Simulation summary

| Crystal | Symmetry | Theory | Result | experiment |
|---|---|---|---|---|
| BiPd2La2Sb | No. 156 | r2SCAN meta-GGA | volume 26.0 Å³/atom | - |
| Be3W2Si | No. 194 | r2SCAN meta-GGA | density 10.74 g/cm³; energy above competing phases 24 meV/atom; cohesive energy 5.63 eV/atom; states at Fermi level 0.26 per eV per atom | - |
| ScHf2Ta2N4 | R-3m | r2SCAN meta-GGA | density 12.47 g/cm³; cohesive energy 7.40 eV/atom; states at Fermi level 0.42 per eV per atom | - |
| L21 SnFeNi2 | - | DFT (PBE) | volume 13.6 Å³/atom | - |
| half-Heusler BiCuMg | - | r2SCAN meta-GGA | volume 21.4 Å³/atom | - |
| tetradymite-type Sb2Te2Se | - | DFT (PBE) | calculated band gap 0.25 eV | band gap = 0.34 eV (296 K, optical transmission) |
| Pd7Mg4As6 | No. 229 | DFT (PBE) | formation energy -0.54 eV/atom | - |
| V2O5 | No. 12 | DD-r2SCANH | excess of the least direct gap over the band gap by DD-r2SCANH 0.34 eV | - |
| PdKBr3 | No. 62 | r2SCAN+rVV10 | volume 27.0 Å³/atom | - |
| Rh5Be4Ge | C2/m | r2SCAN meta-GGA | volume 11.2 Å³/atom | - |
| LuPb2TlS4 | No. 65 | r2SCAN+rVV10 | bulk modulus 59 GPa | - |
| AlLaCaO4 | No. 107 | r2SCAN meta-GGA | bulk modulus 169 GPa | - |